RuMo (P-6m2, no. 187) was studied in vdW-DF-cx, where its lowest zone-center optical phonon frequency (negative if imaginary) equals 136.2 1/cm. WC-type NbN (P-6m2) was studied in DFT-PBE, where its lowest zone-center optical phonon frequency (negative if imaginary) equals 504.9 1/cm. Within PET-OMAD-S (machine-learned potential), a sheet of AuHO2 is found to have a lowest zone-center optical phonon frequency (negative if imaginary) of 198.5 1/cm. In the lab, PbZr0.5Ti0.5O3 (alloy, P4mm) shows a refractive index of 2.54 (film, ellipsometry at 633 nm). In the lab, PbZr0.5Ti0.5O3 (perovskite, P4mm) shows an electronic permittivity of 5.64 (film, spectroscopic ellipsometry). Within DFT-PBE, TiZrPb2O6 (Amm2, no. 38) is found to have a lowest zone-center optical phonon frequency (negative if imaginary) of 45.17 1/cm, an average high-frequency dielectric constant of 6.142 and a long-wavelength index of refraction (isotropic average) of 2.478. CdHgCl4 (P-4m2) was studied in PBE+D3(BJ), where its lowest zone-center optical phonon frequency (negative if imaginary) equals 10.20 1/cm, its average high-frequency dielectric constant equals 4.170 and its long-wavelength index of refraction (isotropic average) equals 2.042. Within DFT-PBEsol, wurtzite GaSb (P63mc) (+1% biaxial strain in the (10-10) plane) is found to have a lowest zone-center optical phonon frequency (negative if imaginary) of 40.08 1/cm. BiBaO2I (Cmcm, no. 63) was studied in SevenNet-0 (machine-learned potential), where its lowest zone-center optical phonon frequency (negative if imaginary) equals 41.50 1/cm. CdZnTe2 (P-4m2) (+2.4% biaxial strain in the (110) plane) was studied in PET-OMat-S (machine-learned potential), where its lowest zone-center optical phonon frequency (negative if imaginary) equals 44.20 1/cm. Si8C3Ge5 (Pm) was studied in GFN1-xTB (tight binding), where its lowest zone-center optical phonon frequency (negative if imaginary) equals -716.4 1/cm. Within MACE-MPA-0 (machine-learned potential), Ti2MoNi (P4/mmm) is found to have a lowest zone-center optical phonon frequency (negative if imaginary) of 120.7 1/cm. ReVHf (Imma, no. 74) was studied in PET-MAD-S 1.6 (machine-learned potential), where its lowest zone-center optical phonon frequency (negative if imaginary) equals 117.7 1/cm. Within SevenNet-0+D3(BJ) (machine-learned potential), PtHfS4 (P2/m, no. 10) is found to have a lowest zone-center optical phonon frequency (negative if imaginary) of 42.46 1/cm. Ga2AlBN4 (Cm) was studied in PET-MAD-S 1.6 (machine-learned potential), where its lowest zone-center optical phonon frequency (negative if imaginary) equals 143.3 1/cm. Within PET-OMat-S (machine-learned potential), HfTaCN (P3m1, no. 156) (keeping the TaNbCN lattice) is found to have a lowest zone-center optical phonon frequency (negative if imaginary) of 108.3 1/cm. Ge5Si (Imm2, no. 44) (+0.75% (001) biaxial strain) was studied in GFN1-xTB (tight binding), where its lowest zone-center optical phonon frequency (negative if imaginary) equals 66.90 1/cm. TiSiC2 (P63mc, no. 186) was studied in AM05, where its lowest zone-center optical phonon frequency (negative if imaginary) equals 74.00 1/cm.